DFT results

NbC (F4̄3m), at 10 GPa | PBE | volume: 13.5 Å³/atom; vs observed: NbC (Fm-3m) at ambient pressure: volume = 11.16 Å³/atom (diffraction)
HfSnS3Se, sheet | rev-vdW-DF2 | density of states within about 0.2 eV of the Fermi level: 0.100 states/eV per atom
GeGa₂Sb₂Te₇ (P3̄m1) | MS2 | computed band gap: 0.00 eV
Ni₂In₂SnSb (P4̄m2), using the Au₂In₂SnSb cell parameters | PBEsol | mean distance to the nearest neighbour: 2.843 Å | mean distance from the Ni site to its 8 nearest neighbours: 2.877 Å